First-principles data

## hexagonal NbTiGeC (P-6m2)
PET-OMat-S (machine-learned potential) results
cell volume per atom: 14.0 Å³/atom

## cubic BiCdSrNa (F-43m)
LDA results
cell volume per atom: 28.4 Å³/atom

## wolframite InTaO4 (P2/c), -1% biaxial strain in the (001) plane
vdW-DF3-opt1 results
cell volume per atom: 12.0 Å³/atom
experimental value: unstrained InTaO4 (P2/c): volume = 11.98 Å³/atom (diffraction)

## trigonal Pt2Au (P-3m1)
LAK results
cell volume per atom: 17.0 Å³/atom

## RuMo2Al (Ama2)
PBEsol results
cell volume per atom: 14.5 Å³/atom

## cubic BiLi3
PBEsol results
cell volume per atom: 18.3 Å³/atom

## tetragonal Al4W2Nb3Ti3 (I4/mmm)
HSE12s results
cell volume per atom: 16.3 Å³/atom

## trigonal Al2GaScN4 (P3m1)
mBEEF results
cell volume per atom: 11.6 Å³/atom

## orthorhombic GaHg2CsSe4 (I222)
optB86b-vdW+U results
cell volume per atom: 31.7 Å³/atom

## cubic AlNb (Fd-3m)
LDA results
cell volume per atom: 16.0 Å³/atom

## cubic BiSr3O (Pm-3m)
HSE06 results
cell volume per atom: 27.8 Å³/atom

## cubic GaTa6Si (Pm-3)
PBEsol results
cell volume per atom: 16.6 Å³/atom

## trigonal GaIn3B2As6 (P3m1)
r2SCAN results
cell volume per atom: 22.5 Å³/atom

## rhombohedral PtRh (R-3m)
rVV10 results
cell volume per atom: 15.4 Å³/atom

## monoclinic SnPbSSe (P2/m), biaxial ε∥ = -1.6%, (010) plane
HSEsol+SOC results
cell volume per atom: 25.1 Å³/atom

## TiO2(B)
LDA results
cell volume per atom: 11.5 Å³/atom
experimental value: TiO2 (P42/mnm): volume = 10.41 Å³/atom (diffraction)